First-principles data

DFT-r2SCAN predicts that fluorite-type Ga2Pt has a theoretical energy gap of 0.00 eV. Experiment gives it a band gap of 0 eV (CaF2 type, a metal, no gap).

GW (G0W0 from PBE) gives MgO (space group No. 225) a theoretical energy gap of 7.22 eV. Measurements on MgO (Fm-3m) find a band gap of 7.8 eV.